Computed values

formula & symmetry & theory & volume [Å^3/atom] & lab value \\
\hline
Na$_2$Ca$_2$ThO$_5$ & C2/m & r2SCAN meta-GGA & 14.5 & - \\
Ba2TeCl3 & I4/mmm & r2SCAN meta-GGA & 35.1 & - \\
TlSrHfTaO6 & R3 & r2SCAN meta-GGA & 13.6 & - \\
CsBiS$_2$ & R$\bar{3}$m & r2SCAN+rVV10 & 30.1 & - \\
WRuB2 & Pmc21 & r2SCAN meta-GGA & 10.0 & - \\
LiFeF$_4$ & Cmmm & HSE06 hybrid DFT & 11.1 & - \\
Ba3Dy4O9 & R32 & HSE06 hybrid DFT & 17.0 & Ba3Dy4O9 (R3): volume 17.13 Å³/atom (diffraction) \\
BC$_2$N & P3m1 & r2SCAN meta-GGA & 5.8 & - \\
CsRb$_2$As & Pmmn & r2SCAN meta-GGA & 39.4 & - \\
Lu$_3$BiO$_6$ & Cmc2$_1$ & r2SCAN meta-GGA & 13.6 & - \\
Ca$_2$ScCAs & P4/mmm & r2SCAN meta-GGA & 21.1 & - \\
Na$_2$CoVO$_4$ & Pc & r2SCAN meta-GGA & 13.4 & - \\
IrO$_2$F$_2$ & P2$_1$/c & r2SCAN+rVV10 & 11.5 & - \\
Ba$_3$Pd$_2$Ag$_4$Ge$_6$ & I4/mmm & r2SCAN meta-GGA & 22.4 & - \\
Sr3NiRu2O9 & C2/c & r2SCAN meta-GGA & 12.5 & - \\
CoPd4P & Cmcm & r2SCAN meta-GGA & 14.2 & - \\
KCuZrS$_3$ & Cmcm & r2SCAN meta-GGA & 21.6 & - \\
GdFe$_4$P$_{12}$ & Im$\bar{3}$ & r2SCAN meta-GGA & 13.8 & volume 13.93 Å³/atom (diffraction) \\
HgF$_2$ & Fm$\bar{3}$m & r2SCAN meta-GGA & 14.2 & volume 14.17 Å³/atom (diffraction) \\
MoFeAl4 & F222 & r2SCAN meta-GGA & 14.4 & - \\
KClF$_4$ & I4/mcm & r2SCAN+rVV10 & 16.1 & - \\
Cs$_2$LiMoCl$_6$ & Imm2 & r2SCAN+U+rVV10 & 27.4 & - \\
Ti$_4$Co$_3$Ni$_9$ & P6$_3$/mmc & r2SCAN meta-GGA & 11.5 & - \\
LiAgF$_4$ & P2$_1$/c & r2SCAN meta-GGA & 12.4 & - \\